1. NaLaZr2O6 in Cm: PBE0@PBE calculated minimum direct energy gap 6.433 eV
2. trigonal BAlAs2 in P3m1: r²SCAN calculated minimum direct energy gap 0.687 eV
3. FeSi-type RuSi in P213, +1.5% biaxial strain in the (110) plane: PBE0@PBE (remark: doubtful: the step to a band edge, which was taken from another method's bands, may not hold here) calculated minimum direct energy gap 0.928 eV [experiment: unstrained RuSi (P213): band gap 0.31 eV (activated resistivity)]
4. trigonal Pb2SiGeN4 in P3m1, ε_biax = +2% in the (0001) plane, all other strains zero: DFT-LDA calculated minimum direct energy gap 1.306 eV
5. cubic Li2NaSb in Fm-3m, constrained to the Li2NaBi lattice: PBEsol0 calculated minimum direct energy gap 3.111 eV
6. tetragonal HfZrGe2O8 in I-4, ε_biax = +1.6% in the (001) plane, all other strains zero: revTPSS calculated minimum direct energy gap 3.820 eV
7. orthorhombic SrTiO3 in Amm2, +1.6% strain along [100], no Poisson relaxation: HSE calculated minimum direct energy gap 3.794 eV [experiment: unstrained SrTiO3 (Pm-3m): smallest direct gap 3.74 eV (photoelectrolysis quantum efficiency)]
8. ScGaO3 in R3c: GGA-PBE calculated minimum direct energy gap 4.020 eV
9. cubic Al3InP4 in P-43m, uniaxial [001] strain of +0.5%: B3LYP calculated minimum direct energy gap 3.025 eV
10. orthorhombic GeHfO4 in Cmmm: PBE0 calculated minimum direct energy gap 3.714 eV
11. trigonal InAl2As3 in P3m1, uniaxial [0001] strain of +2.4%: PBE+D3(BJ) calculated minimum direct energy gap 0.573 eV
12. monoclinic Ga2GeSiO7 in Cm, constrained to the In2GeSiO7 lattice: HSE06@PBE calculated minimum direct energy gap 2.991 eV
13. wurtzite InP in P63mc: HSE calculated minimum direct energy gap 1.276 eV [experiment: InP (P63mc): band gap 1.42 eV (nanostructure, 300 K, photoluminescence)]
14. 3C-SiC, sheared by +4.5% between the [001] and [110] axes: GW (G₀W₀@LDA) calculated minimum direct energy gap 5.345 eV [experiment: unstrained SiC (3C, F-43m): smallest direct gap 5.8 eV (X5v-X1c critical point transition, assigned with band calculation, reflectivity)]
15. InGaSSe, atomically thin sheet, biaxially strained in plane by -1.5%: HSE calculated minimum direct energy gap 2.475 eV
16. Pb2HfGeN4 in Cm, +2% uniaxial strain along [100]: GGA-PBE calculated minimum direct energy gap 2.269 eV
17. rock-salt BaSe in Fm-3m, at 0.5 GPa: r²SCAN calculated minimum direct energy gap 2.536 eV [experiment: BaSe (NaCl structure, Fm-3m) at ambient pressure: smallest direct gap 3.66 eV (2 K, at X)]
18. monoclinic HfZrS4 in Pc: PBE0@PBE calculated minimum direct energy gap 2.691 eV
19. orthorhombic Tl6SiGeF14 in Cmmm: GGA-PBE calculated minimum direct energy gap 3.550 eV
20. wurtzite BeO in P63mc: GGA-PBE calculated minimum direct energy gap 7.428 eV [experiment: band gap 10.6 eV]
21. GeSe, atomically thin sheet, biaxially strained in plane by -1.5%: GGA-PBEsol (remark: doubtful) calculated minimum direct energy gap 0.735 eV
22. MoS2, sheet, +1.5% uniaxial strain along a shortest lattice vector: GGA-PBEsol (remark: doubtful: the k-points may have missed a band edge, or a crossing of bands) calculated minimum direct energy gap 1.732 eV
23. chalcopyrite CuAlS2 in I-42d, +1% uniaxial strain along [001]: GGA-PBE calculated minimum direct energy gap 1.606 eV [experiment: unstrained CuAlS2 (chalcopyrite, I-42d): band gap 3.49 eV (direct)]
24. rhombohedral Bi2S3 in R-3m, (0001) plane strained biaxially by -0.75%: rev-vdW-DF2 calculated minimum direct energy gap 0.625 eV [experiment: Bi2S3 (Pnma): smallest direct gap 1.7 eV (electrodeposited film)]
25. tetradymite-type Bi2SeTe2 in R-3m: HSE calculated minimum direct energy gap 0.506 eV [experiment: band gap 0.26 eV (tetradymite, rhombohedral, powder, 300 K, diffuse reflectance FT-IR)]
26. rhombohedral GaAl4As4Sb in R3m: rSCAN calculated minimum direct energy gap 1.143 eV
27. GeSiO4 in F-43m: r²SCAN calculated minimum direct energy gap 4.775 eV
28. pyrite-type HInO2: GGA-PBE calculated minimum direct energy gap 1.825 eV [experiment: HInO2 (Pmn21): optical gap 3.7 eV (at an unstated temperature, by diffuse reflectance, on a powder)]
29. trigonal BaAlGeH in P3m1, uniaxial [0001] strain of -2.25%: GGA-PBEsol calculated minimum direct energy gap 1.158 eV
30. MnAl2O4 spinel in Fd-3m: HSEsol calculated minimum direct energy gap 4.506 eV, largest atomic spin magnetic moment 4.493 μB [experiment: ordered moment 3.3 μB (spinel, for Mn, neutron diffraction)]
31. SnGeSiO6 in P2: r²SCAN+rVV10 calculated minimum direct energy gap 3.553 eV
32. LiCuS in F-43m, at 4 GPa: r²SCAN+D3(BJ) calculated minimum direct energy gap 1.662 eV